Calculated properties

Within EAM (force field), TaPtNiCu [I-4m2] is found to have a volume per atom of 13.3 Å3/atom.
The Al_P× defect (site 2 of 2) in ordered Ga₀.₅Al₂.₅N₂P [Cm] (supercell of 24 atoms) was studied in revTPSS, where its calculated E_LUMO − E_HOMO equals 0.000 eV.
In the lab, Mn2AlB2 (Cmmm) shows an ordered moment of 0.71 μB (for Mn, 1.6 K, neutron powder diffraction). manganese aluminum boride MAB phase was studied in LDA, where its DOS within ~0.4 eV of E_F equals 0.648 states/eV per atom, its near-E_F spin polarization equals 9.83 % and its highest spin moment of any atom equals 0.271 μB.
The (101) surface plane of Ru₂ZnAl₃ [P4/mmm] (d_slab = 5.8 Å) was studied in HSE, where its calculated bandgap energy equals 0.00 eV.